Computed values

| Formula | Space group | System | Theory | Remark | Result | expt. |
|---|---|---|---|---|---|---|
| InAl3As4 | Amm2 | on the lattice of GaAl3As4 | HSE06@PBE | - | calculated energy gap 1.8 eV | - |
| KSrZrNbO6 | P4/nmm | - | DFT-LDA | doubtful: it includes the strain energy of another functional's geometry | E_form -3.4 eV/atom | - |
| Li2TiF6 (lithium hexafluorotitanate) | P42/mnm | - | PBEsol0 | - | calculated energy gap 7.4 eV | - |
| Hg2STe | P-4m2 | (001) in-plane biaxial strain of -0.5% | DFT (PBEsol) | - | E_strain 0.194 meV/atom; average in-plane stress (tensile positive) -0.209 GPa | - |
| Ag2Pb | Fm-3m | - | r2SCAN meta-GGA | - | volumetric mass density 9.557 g/cm3; mean NN distance 2.879 angstrom; cell length a 6.649 angstrom; mean Ag-site bond distance (CN = 4) 2.879 angstrom | - |
| ScTaCl8 | P2 | +2.25% shear strain between [010] and [100] | DFT (PBE) | - | electron band mass 2.75 m0 | - |
| W3Ge2Si4 | I4/mmm | +2.25% biaxial strain in the (001) plane | PET-OMAD-S (machine-learned potential) | - | E_strain 18.82 meV/atom; average in-plane stress (tensile positive) 9.314 GPa | - |
| iridium nickel germanide (IrNiGe2) | Pmn21 | (001) in-plane biaxial strain of +0.5% | PET-OMat-S (machine-learned potential) | - | E_strain 0.546 meV/atom; average in-plane stress (tensile positive) 1.153 GPa | - |
| 4H(b)-tantalum(IV) selenide | - | (0001) in-plane biaxial strain of -3.6% | r2SCAN meta-GGA | - | calculated energy gap 0.0 eV | unstrained TaSe2 (2H, P63/mmc): band gap = 0 eV (a metal, no gap) |
| hafnium titanium silicide (HfTi3Si4) | Pm | uniaxial ε_[001] = +2.4%, ε⊥ = 0 | DFT (PBE) | - | calculated energy gap 0.0 eV | - |
| CaGeMoO6 | P312 | - | DFT (PBE) | - | volumetric mass density 4.407 g/cm3; mean NN distance 1.978 angstrom; cell length a 5.108 angstrom; c 5.081 angstrom; mean Ca-site bond distance (CN = 6) 2.424 angstrom | - |
| MgZn3O4 | Cm | +2.4% biaxial strain in the (100) plane, other dimensions held | DFT (PBEsol) | - | mean NN distance 1.998 angstrom; shortest Zn–neighbor distance in the first coordination shell 1.991 angstrom; d_max from Zn to its first coordination shell 2.020 angstrom | - |
| gallium aluminum nitride (GaAl7N8) | P3m1 | - | DFT (PBEsol) | - | calculated energy gap 3.5 eV | - |
| Cs2NaInCl6 | Fm-3m | - | DFT (PBE) | - | calculated energy gap 3.0 eV | optical gap = 4.9 eV (powder, UV-vis absorption) |
| mercury zinc telluride (HgZnTe2) | P-4m2 | -4.5% uniaxial strain parallel to [001] | Stillinger-Weber (force field) | - | E_strain 7.409 meV/atom; axial stress under uniaxial loading (tensile positive) -1.655 GPa | - |
| SnSiS2Se2 | - | 2D sheet, biaxial in-plane strain ε = +3% | DFT (PBEsol) | - | calculated energy gap 0.2 eV | - |
| cesium barium iodide (CsBaI3) | Pm-3m | at the lattice parameters of CsPbI3 | DFT (PBEsol) | - | mean NN distance 3.390 angstrom; mean Ba-site bond distance (CN = 6) 3.130 angstrom | - |
| B1 indium mononitride | - | +1.5% biaxial (001) strain at constant perpendicular cell length | RPBE | without LO-TO splitting | highest-frequency Γ mode without LO–TO splitting 249 cm^-1 | InN (F-43m): highest zone-centre phonon = 457 cm⁻¹ (film, Raman scattering) |
| ZrTi2GeO8 | P2 | -1.5% uniaxial strain parallel to [010] | HSE06 hybrid DFT | - | calculated energy gap 4.3 eV | - |
| MgCo3Ge2O8 | P-3m1 | - | PBE+U | - | E_form -1.9 eV/atom | - |
| CrFeCN | P3m1 | -2.4% biaxial strain in the (0001) plane | DFT (PBE) | - | cell length a 3.234 angstrom; c 4.239 angstrom; volumetric mass density 5.790 g/cm3; mean NN distance 1.878 angstrom; shortest N–neighbor distance in the first coordination shell 1.867 angstrom; d_max from N to its first coordination shell 2.351 angstrom | - |
| ZnAl intermetallic | R-3m | - | PW91 | doubtful: it relaxed to a cell whose proportions differ from the given one's by over 8% | volume per atom 16 Å³ per atom | - |
| SrGeCO | P3m1 | - | DFT (PBEsol) | - | volume per atom 19 Å³ per atom | - |
| RuFe2Pt intermetallic | P4/mmm | - | MACE-MPA-0 (machine-learned potential) | not the ground state | volume per atom 14 Å³ per atom | - |
| CuAl | Pm-3m | - | EAM (force field) | - | volume per atom 14 Å³ per atom | CuAl (C2/m): volume = 14.03 Å³/atom (diffraction) |
| ScTaCO | P-6m2 | - | MACE-MPA-0 (machine-learned potential) | - | C44 104.8 GPa | - |
| PbSi3C3Sn | P3m1 | - | rVV10 | - | volume per atom 16 Å³ per atom | - |
| W3VS8 | P-6m2 | -2.25% biaxial strain in the (0001) plane, other dimensions held | PBE+D3(BJ) | - | density of states within about 0.4 eV of the Fermi energy 0.178 states/eV per atom; DOS spin polarization near EF -15.13 %; largest atomic spin magnetic moment 0.611 μB; E_strain 16.90 meV/atom; average in-plane stress (tensile positive) -7.110 GPa | - |
| Li2ZrF6 | P-31m | +1% biaxial strain in the (0001) plane | DFT (PBEsol) | doubtful | shortest F–neighbor distance in the first coordination shell 2.020 angstrom; d_max from F to its first coordination shell 2.030 angstrom | - |
| CsCl-type TlI | Pm-3m | - | r2SCAN+rVV10 | - | calculated energy gap 1.9 eV | TlI (Cmcm): band gap = 2.8 eV |
| K2SeBr6 (potassium hexabromoselenate(IV)) | Fm-3m | +2% uniaxial strain parallel to [111] | GLLB-SC | doubtful | direction-averaged hole mass mh (harmonic mean) 1.933 m0 | - |
| CdSnO3 (cadmium metastannate) | C2/m | - | SevenNet-l3i5 (machine-learned potential) | - | volume per atom 15 Å³ per atom | - |